First-principles data

According to HSE06+D3(BJ), C10H20N6NiO8S2 [P-1, #2] (at 0.5 GPa) (remark: doubtful: the cell isn't fully relaxed) has a volume of 8.8 A^3/atom. When C10H20N6NiO8S2 (P-1) at ambient pressure is measured, the volume is 9.36 Å³/atom (293 K, diffraction). At the DFT-HSE06 level, TiAl3-type Pd3In shows a volume of 16.0 A^3/atom. According to PET-OMat-S (machine-learned potential), SnSe [I4/m, #87] has a volume of 35.8 A^3/atom. Measurements on SnSe (Fm-3m) find a volume of 27.27 Å³/atom (diffraction). At the MACE-MPA-0 (machine-learned potential) level, AgCu2GaTe4 [I-42m, #121] (+1% biaxial strain in the (001) plane) shows a volume of 28.8 A^3/atom. According to vdW-DF-C09, Zn2HgP6F6 [C2/m, #12] has a volume of 15.5 A^3/atom. At the optB88-vdW level, CTe2 [P4_2/mnm, #136] shows a volume of 36.0 A^3/atom. At the DFT-r2SCAN level, Ta2Ir5Co [Amm2, #38] (+1% biaxial strain in the (001) plane) shows a volume of 14.7 A^3/atom. At the optPBE-vdW level, HfTa5Si4 [P4/m, #83] shows a volume of 16.3 A^3/atom. According to DFT-r2SCAN, Ta2MoPt [P4/mmm, #123] has a volume of 16.6 A^3/atom. According to PET-OMAD-S (machine-learned potential), MoCl3 [Pm-3m, #221] (at 1 GPa) has a volume of 25.9 A^3/atom. Measurements on MoCl3 (C2/c) at ambient pressure find a volume of 22.32 Å³/atom (diffraction). At the PET-OMAD-S (machine-learned potential) level, ordered In0.2Ga0.8P0.8Sb0.2 [R3m, #160] shows a volume of 22.7 A^3/atom. According to DFT-r2SCAN, Hf2MoCd [P4/mmm, #123] has a volume of 19.7 A^3/atom.